Simulation summary

At the DFT (LDA) level, the (11-20) surface of ZrAuIn (space group P63mc) (4.6 Å film) (remark: doubtful: it includes the strain energy of another functional's geometry) shows a surface energy per unit area of 1.6 J/m².

At the BEEF-vdW level, SrSnF₆ (space group R3̄) shows a theoretical max. energy gap near EF of 5.707 eV and a theoretical energy gap between occupied and unoccupied states of 5.707 eV.

At the rev-vdW-DF2 level, IrNi₂ (space group I4/mmm) shows a density of states within about 0.2 eV of the Fermi energy of 1.716 states/eV per atom and an average vF of 2.983 10⁵ m/s.

At the DD-r²SCANH level, WSSe (space group Pnma) shows a theoretical max. energy gap near EF of 1.552 eV and a theoretical energy gap between occupied and unoccupied states of 1.552 eV. In experiments on WSSe (P3m1), the optical gap is 1.89 eV (film, 1 layer, 4 K, reflectance contrast and photoluminescence).

According to r²SCAN+rVV10, Ni substituting for Zn (site 2 of 3) in 6H-ZnS (space group P63mc) (1 in 18) has a total spin magnetic moment of the cell of 2 Bohr magnetons and a largest single-site spin moment (m_max) of 1.365 Bohr magnetons.

At the PET-MAD-S 1.6 (machine-learned potential) level, a neutral Se-site vacancy (next to 1 Ca, 3 Sc and 2 Y) in CaYSc₂Se₄ (space group P2/m) (32-atom simulation cell, with respect to the elemental phases) shows an E_form of 4.3 eV.

According to DFT-r2SCAN, Cl substituting for C in MgSc2CSb (space group P2/m) (1 in 6) has a density of states within about 0.4 eV of the Fermi energy of 0.579 states/eV per atom.

At the vdW-DF-C09 level, Sc₅Pt₄Ga (space group P4/mmm) shows a density of states within about 0.2 eV of the Fermi energy of 0.613 states/eV per atom.

According to DFT-PBEsol, the (100) surface of In2TeS4 (space group I4/m) (10.9 Å film) has an ionisation energy of 6.0 eV.

According to DFT-r2SCAN, Zn substituting for Au (site 4 of 5) in Pt3Au12Ag (space group P4/mmm) (1 in 24) has a unit-cell parameter a of 4.070 Å, a unit-cell edge length c of 16.34 Å, an average bond length at the dopant site (12 nearest neighbors) of 2.835 Å and a per-atom volume change ΔV/V0 of -0.576 %.

According to AM05, hcp Ru has a density of states within about 0.4 eV of the Fermi energy of 0.789 states/eV per atom.

According to DFT-HSE06, the (110) surface of Fe5CoNi4 (space group P4/mmm) (3.5 Å film) has a total magnetic moment per atom of 2.2 Bohr magnetons per atom.

At the DFT (LDA) level, a (11-20) film of Zr3C (about 8 Å thick) shows a density of states within about 0.2 eV of the Fermi energy of 1.016 states/eV per atom.

According to DFT-PBEsol, a neutral Cd-site vacancy in Cd₂HgO₃ (space group Cm) (calculated in a cell of 30 atoms) (remark: doubtful: the moment doesn't fit the electron count, so bands are partly filled on this k-mesh) has a total spin magnetic moment of the cell of 1.807 Bohr magnetons and a largest single-site spin moment (m_max) of 0.186 Bohr magnetons.

At the PBEsol+DMFT level, MnFe₆Ga₆ (space group Immm) shows a largest lasting magnetic moment of any d shell in the paramagnetic regime of 3.449 Bohr magnetons and an instantaneous d-shell moment (maximum over sites) of 3.606 Bohr magnetons.

At the DFT-HSE06 level, the (101̄0) facet of YAgAl (space group P6̄2m) (thickness t = 6.2 Å) (remark: doubtful: it includes the strain energy of another functional's geometry) shows a surface energy per unit area of 1.4 J/m².